Crystal & Symmetry & Case & Method & Remark & Result & measured \\
\hline
Y2InN3 & P-3m1 & at 5 GPa & DFT-PBEsol & - & calculated smallest direct gap 1.894 eV & - \\
Mg$_{5}$Se$_{2}$Te$_{3}$ & R$\bar{3}$m, no. 166 & - & PET-MAD-S 1.6 (machine-learned potential) & - & elastic constant C$_{44}$ 36.06 GPa; Poisson's ratio (Hill) 0.226; polycrystalline longitudinal sound velocity 4.678 km/s; shear sound speed (polycrystalline) 2.785 km/s; elastic-constant Debye temperature T$_{D}$ 318.6 K & - \\
InSe & R3m, no. 160 & under biaxial strain of -0.75% in the (0001) plane & SCAN & - & calculated VBM–CBM gap 0.73 eV & unstrained InSe (γ, R3m): band gap 1.29 eV \\
WSTe & P$\bar{6}$m2, no. 187 & under biaxial strain of +1.2% in the (0001) plane & PET-MAD-S 1.6+D3(BJ) (machine-learned potential) & - & lowest ω$_{opt}$(Γ) (< 0 if imaginary) 18.81 cm^-1 & - \\
Mn$_{2}$Sb$_{2}$Te$_{5}$ & P$\bar{3}$m1, no. 164 & - & DFT (LDA) & - & magnetization M 1.09 Bohr magnetons per atom & - \\
CsICl2 & R-3m & - & PBE+D3 & - & V/N 38.1 Å³/atom & volume 35.27 Å³/atom (diffraction) \\
CoNi$_{3}$B$_{2}$ & Fmm2, no. 42 & +3% uniaxial deformation along [001] & PET-OMat-S (machine-learned potential) & - & energy relative to the unstrained structure 7.354 meV/atom; longitudinal stress in uniaxial tension (+) or compression (−) 8.893 GPa & - \\
Ni6In2BiSb & Pmm2 & - & DFT-r2SCAN & - & longest Sb bond length in the first coordination shell 2.726 Å & - \\
Yb2Ti2O7 & Fd-3m & +4.5% biaxial strain in the (001) plane, other dimensions held & HSEsol & 4f levels left out & calculated VBM–CBM gap 3.80 eV & - \\
K$_{2}$Mn$_{6}$O$_{7}$ & P4$_{2}$/mnm, no. 136 & - & DFT-r2SCAN & - & maximum spin magnetic moment on a single atom 4.450 Bohr magnetons & - \\
Ti$_{3}$Mo$_{3}$Al$_{2}$C$_{4}$ & P3m1, no. 156 & - & DFT-r2SCAN & - & mean density of states in a window of roughly ±0.4 eV centred on E$_{F}$ 0.475 states/eV per atom & - \\
TaNbN$_{2}$ & Imm2, no. 44 & - & DFT-PBE & doubtful & mean density of states in a window of roughly ±0.2 eV centred on E$_{F}$ 0.063 states/eV per atom & - \\
Ag$_{2}$CdMnCl$_{6}$ & R3, no. 146 & - & DFT-PBE & - & effective mass of electrons 0.30 m_e & - \\
WS$_{2}$ & P4$_{2}$/mnm, no. 136 & same cell size and shape as SnS$_{2}$ & DFT (LDA) & - & mean density of states in a window of roughly ±0.2 eV centred on E$_{F}$ 1.412 states/eV per atom & - \\
Y2ScAsN4 & Pmm2 & - & HSEsol & - & calculated VBM–CBM gap 0.61 eV & - \\
HfVGe$_{2}$ & R$\bar{3}$m, no. 166 & - & DFT-PBE & - & magnetization M 0.18 Bohr magnetons per atom & - \\
GeTiO$_{4}$ & Cmmm, no. 65 & - & WC & doubtful: it includes the strain energy of another functional's geometry & enthalpy of formation -2.43 eV per atom & - \\
GeSi3O8 & C2/m & +3% biaxial strain in the (100) plane & rigid-ion Morse (force field) & - & V/N 8.9 Å³/atom & - \\
Ga$_{2}$AlN$_{3}$ & Immm, no. 71 & - & DFT-r2SCAN & - & a-axis length 2.945 Å; lattice parameter b 4.164 Å; c lattice constant 8.841 Å; crystal density 6.386 g/cm^3; ⟨d$_{NN}$⟩ 2.064 Å; smallest first-neighbour distance of nitrogen 2.046 Å & - \\
cubic Na$_{2}$MoO$_{4}$ & - & -1% uniaxial deformation along [001] & DFT-r2SCAN & - & crystal density 3.689 g/cm^3; ⟨d$_{NN}$⟩ 1.939 Å; smallest first-neighbour distance of sodium 2.353 Å; longest Na bond length in the first coordination shell 2.387 Å; mean ε$_{trans}$ 0.239 % & unstrained Na2MoO4 (Fd-3m): density 3.5 g/cm³ \\
TaMoC$_{2}$ & R$\bar{3}$m, no. 166 & - & PET-OMat-S (machine-learned potential) & - & V/N 10.8 Å³/atom & - \\
HfSnSe$_{2}$Te$_{2}$ & - & ultrathin sheet & MS2 & - & mean density of states in a window of roughly ±0.2 eV centred on E$_{F}$ 0.239 states/eV per atom & - \\
Co$_{2}$RhNiP$_{2}$ & P$\bar{6}$2m, no. 189 & - & MACE-MPA-0 (machine-learned potential) & - & V/N 11.6 Å³/atom & - \\
TiCrO4 & Pmn21 & - & optB86b-vdW+U & - & maximum spin magnetic moment on a single atom 2.288 Bohr magnetons & - \\